Calculated properties

EAM (force field) gives AlCu₂Ni in F4̄3m (remark: without LO-TO splitting) a highest phonon wavenumber at q = 0 (without LO–TO splitting) of 278 1/cm.

PBE gives cubic Li₂S (remark: without LO-TO splitting) a highest phonon wavenumber at q = 0 (without LO–TO splitting) of 371 1/cm. As measured, it has a highest zone-centre phonon of 373 cm⁻¹ (powder, Raman spectroscopy).

PBEsol predicts that ThCr2Si2-type LaCo2Si2 in I4/mmm (remark: without LO-TO splitting) has a highest phonon wavenumber at q = 0 (without LO–TO splitting) of 388 1/cm.

PET-MAD-S 1.6 (machine-learned potential) gives CaPb2P2 in P-3m1 (remark: without LO-TO splitting) a highest phonon wavenumber at q = 0 (without LO–TO splitting) of 281 1/cm.